Q: What does DFT-r2SCAN give for double perovskite Sr<sub>2</sub>CaWO<sub>6</sub> [#14]?
A: The volume is 13.8 Å³ per atom.
Measurements on it find a volume of 13.84 Å³/atom (293 K, diffraction).

Task: estimate the DFT-r2SCAN result for the (201) monoclinic La<sub>3</sub>Mg<sub>7</sub>Tl<sub>4</sub> surface [#12].
Answer: work function 3.07 eV

Q: What does DFT-PBEsol give for columbite-type calcium metaniobate?
A: The volume is 12.4 Å³ per atom.
Experiment gives CaNb2O6 (Pbcn) a volume of 12.41 Å³/atom (diffraction).

Task: estimate the a photodiode's simulation (drift-diffusion, with HSE06's gap and AMSET on r2SCAN's bands) result for monoclinic Na<sub>2</sub>ZnO<sub>2</sub> [#14].
Answer: quantum efficiency at 248 nm 100 %

Task: estimate the Boltzmann equation in r2SCAN+U result for monoclinic CaV<sub>2</sub>(PO<sub>4</sub>)<sub>2</sub>F<sub>2</sub> [#5] (remark: without scattering by spins).
Answer: ratio of the best direction's lattice thermal conductivity to the worst's at 300 K by the Boltzmann equation in r2SCAN+U 1.19, lattice thermal conductivity in its worst direction at 300 K by the Boltzmann equation in r2SCAN+U 1.46 W/(m K) and mean lattice thermal conductivity in r2SCAN+U at 300 K 1.59 W/(m K)

Task: estimate the DD-r2SCANH result for rhombohedral LiSmS<sub>2</sub> [#166] (remark: 4f levels left out).
Answer: calculated band gap 3.22 eV

Q: What does r2SCAN+rVV10 give for monoclinic Ba<sub>8</sub>AgGa<sub>2</sub> [#12]?
A: The density is 4.73 g/cm³, the energy above competing phases is 7 meV/atom, the cohesive energy is 2.68 eV/atom and the states at Fermi level is 0.57 per eV per atom.

Task: estimate the DFT-r2SCAN result for tetragonal Ti<sub>2</sub>NbPd [#123].
Answer: root-mean-square Fermi velocity 4.53 10⁵ m/s, plasma frequency along a 5.49 eV, plasma frequency along b 5.49 eV and plasma frequency along c 3.94 eV

Q: What does DFT-HSE06 give for pyrochlore erbium titanate (remark: 4f levels left out)?
A: The calculated least direct gap is 4.49 eV.

Task: estimate the DFT-r2SCAN result for the (221) L12 Cu<sub>3</sub>Au surface.
Answer: work function 4.70 eV

Q: What does r2SCAN+U give for monoclinic Y<sub>2</sub>MnFeO<sub>6</sub> [#14]?
A: The calculated band gap is 1.23 eV.

Q: What does DFT-r2SCAN give for monoclinic Ac<sub>3</sub>Cu<sub>2</sub>Si<sub>4</sub> [#12]?
A: The density is 7.27 g/cm³, the energy above competing phases is -9 meV/atom, the cohesive energy is 4.79 eV/atom and the states at Fermi level is 0.45 per eV per atom.